DFT results

VNiSi (P4/nmm)
functional: r²SCAN
magnetic moment: 0.0 μB/atom

monoclinic W₈MnCu₆PbO₃₂ (#5)
functional: r2SCAN+U
enthalpy of formation: -1.8 eV atom⁻¹

tetragonal Cd₂NiTi₄ (#139)
functional: r²SCAN
crystallographic density Dx: 6.62 g/cm³
E_hull (compound itself excluded from the hull): 10 meV per atom
energy of cohesion: 3.81 eV atom⁻¹
density of states at the Fermi energy: 0.40 per eV per atom

Ba4B11O20F (Cmc21)
functional: r²SCAN
enthalpy of formation: -2.9 eV atom⁻¹

A15 triniobium germanide(310) surface
functional: r2SCAN+rVV10
surface energy γ: 2.4 J m⁻²

rhombohedral Ru₃Ca₂O₈ (#160)
functional: r²SCAN
largest atom-resolved magnetic moment: 1.18 Bohr magnetons
net magnetization: 0.00 T
ferromagnetic stabilization energy relative to the lowest competing magnetic order: -27 meV per magnetic atom

tetragonal SnZnCuAgTe₄(123) surface (#82)
functional: r2SCAN+rVV10
surface energy γ: 0.5 J m⁻²

As2Te3 (P21/c)
functional: r2SCAN+D4
K0: 18 GPa
experiment: As2Te3 (C2/m): bulk modulus = 24 GPa (powder, high-pressure X-ray diffraction)